First-principles data

Ga8NP7 [P-4m2], lattice parameters set to Al8NP7 values; HSE; calculated smallest direct gap: 1.440 eV
GaAg3Ba [I4mm]; r²SCAN; E_form: -0.24 eV per atom
Pt2AgGa2 [P-3m1]; GGA-PBEsol; E_form: -0.39 eV per atom
LiI (lithium iodide) [P-3m1]; PET-OMat-S+D3(BJ) (machine-learned potential) (remark: without LO-TO splitting); highest-frequency Γ mode without LO–TO splitting: 309 cm⁻¹ [observed: LiI (Fm-3m): highest zone-centre phonon = 144 cm⁻¹ (film, far-infrared transmission)]
ordered GaTe0.25Se0.25S0.5 [Cm], +1% isotropic strain within the (100) plane; PET-OMAD-S+D3(BJ) (machine-learned potential); ΔE vs. the undeformed cell: 1.634 meV/atom; ⟨σ∥⟩ (tension positive): 1.106 GPa
wolframite-type nickel molybdate, uniaxial [100] strain of -2.4%; HSE (remark: not the ground state; without LO-TO splitting); highest-frequency Γ mode without LO–TO splitting: 907 cm⁻¹ [observed: unstrained NiMoO4 (P2/c): highest zone-centre phonon = 852 cm⁻¹ (polycrystal, 295 K, Raman spectroscopy)]
AlSiCN [P3m1]; DFT-LDA (remark: without LO-TO splitting); highest-frequency Γ mode without LO–TO splitting: 806 cm⁻¹
Ga3PdIr2 [P4/mmm]; r²SCAN; lowest zone-center optical phonon frequency (negative if imaginary): 48.41 cm⁻¹
Au3Sc2Y [P4/mmm]; PET-OMat-S (machine-learned potential); G_VRH: 25.53 GPa; E_VRH: 70.26 GPa; C11: 110.6 GPa; C12: 85.47 GPa; C13: 83.72 GPa; C33: 122.9 GPa
half-Heusler BiPdEr; HSE; largest local spin magnetic moment μ_spin: 3.022 μ_B
B5N4Sb [I-4]; r²SCAN; conduction-band effective mass: 0.36 mₑ
PdSrCl6 [R-3]; PET-MAD-S 1.6+D3(BJ) (machine-learned potential); G_VRH: 11.92 GPa; E_VRH: 31.47 GPa; C11: 45.90 GPa; C12: 19.21 GPa; C13: 20.99 GPa; C33: 48.20 GPa
K2SnBrI3 [Immm]; GGA-PBEsol; atomic volume: 44.0 A^3/atom
ordered Sn0.5Ge0.5 [C2/m]; DFT-LDA; atomic volume: 22.6 A^3/atom
ordered Nb2.5Ta0.5Ir [P-4m2]; r²SCAN; E_form: -0.50 eV per atom
Y3ZrSn2 [P-4m2]; PET-OMAD-S (machine-learned potential) (remark: without LO-TO splitting); highest-frequency Γ mode without LO–TO splitting: 196 cm⁻¹
MoHf2 [I4/mmm], lattice parameters set to Nb2Mo values; r²SCAN; ρλ perpendicular to the c-axis: 5.558 10⁻¹⁶ Ω m²; ρλ along the c-axis: 9.235 10⁻¹⁶ Ω m²
AlW2C [P63/mmc], -1.5% isotropic strain within the (10-10) plane; HSE12s; calculated band-gap energy: 0.00 eV
MgSe (magnesium selenide) [P4/nmm]; rev-vdW-DF2; calculated smallest direct gap: 1.921 eV [observed: MgSe (zincblende, F-43m): band gap = 4.0 eV]
PdPtGe [P63mc]; r²SCAN; cell parameter a: 4.090 Å; lattice parameter c: 6.620 Å; density: 12.96 g cm⁻³; average nearest-neighbor distance: 2.506 Å
CdS (cadmium sulphide) [Cmc21]; GGA-PBEsol; atomic volume: 24.9 A^3/atom [observed: CdS (F-43m): volume = 24.81 Å³/atom (diffraction)]
SrPdSi3 [I4mm]; GGA-PBEsol (remark: without LO-TO splitting); highest-frequency Γ mode without LO–TO splitting: 349 cm⁻¹
LaNaOTe [P4/nmm]; r2SCAN+D3(BJ)-ATM; E_form: -2.42 eV per atom
CoTi2H2 [I4/mmm]; GGA-PBEsol; E_form: -0.48 eV per atom